First-principles data

compound	space group	case	experimental value	theory	remark	result
trigonal MgZn₂O₃	P3m1	uniaxially strained by +2.4% along [112̄0], zero transverse strain	MgZn2O3 (alloy, P63mc): band gap 3.99 eV (film, optical transmission)	DSH	-	calculated smallest direct gap 4.353 eV
trigonal VSn₂SSe₅	P3m1	-	-	LDA	doubtful: it includes the strain energy of another functional's geometry	formation energy -0.45 eV/atom